Simulation summary

[GFN1-xTB (tight binding)] In2PAs in P-4m2, tetragonal: volume = 27.2 Å³ per atom
[DFT (PBEsol)] hafnium zirconium oxide HfZr3O8 in Amm2, orthorhombic, -3% (001) biaxial strain: volume = 10.5 Å³ per atom
[DFT (PBE)] gamma-ZrH in P4_2/mmc, tetragonal: volume = 13.1 Å³ per atom [experiment: volume 13.01 Å³/atom (diffraction)]
[PET-OMat-S (machine-learned potential)] ruthenium tungsten oxide RuWO5 in I4mm, tetragonal, 1.5 GPa: volume = 17.3 Å³ per atom
[GFN1-xTB (tight binding)] indium gallium aluminum nitride In2GaAlN4 in P3m1, trigonal, P3m1 ordering, 40% unlike pairs: volume = 14.9 Å³ per atom
[DFT (PBEsol)] BaCaPd4Bi4 in I4/mmm: volume = 25.6 Å³ per atom
[DFT (LDA)] PbTiCSn in Pmm2, orthorhombic: volume = 21.2 Å³ per atom
[DFT (PBE)] CSi7 in Pm, monoclinic, -4.5% strain applied along the [100] axis: volume = 17.1 Å³ per atom
[CHGNet 0.3.0 (machine-learned potential)] indium gallium nitride In3GaN4 in P3m1, trigonal: volume = 15.0 Å³ per atom
[DFT (PBE)] CaCuOS in Pmmm: volume = 16.8 Å³ per atom
[PET-OMat-S (machine-learned potential)] intermetallic FePd3Cu3Al in P-4m2, tetragonal, +0.8% (001) biaxial strain: volume = 13.6 Å³ per atom
[DFT (PBEsol)] NbTaAsP in Imm2, orthorhombic, -1.5% strain applied along the [100] axis: volume = 16.2 Å³ per atom
[PET-OMat-S+D3(BJ) (machine-learned potential)] zirconium platinum sulfide ZrPtS4 in P2/m, monoclinic, -4.5% strain applied along the [010] axis: volume = 19.5 Å³ per atom
[DFT (LDA)] ScZr2C3 in I4/mmm, +4.5% biaxial strain in the (110) plane: volume = 13.2 Å³ per atom
[DFT (PBE)] L12 ScPd3 in Pm-3m: volume = 16.1 Å³ per atom [experiment: volume 15.50 Å³/atom (diffraction)]
[DFT (r2SCAN)] GaMo4CP2 in P-3m1, trigonal: volume = 14.1 Å³ per atom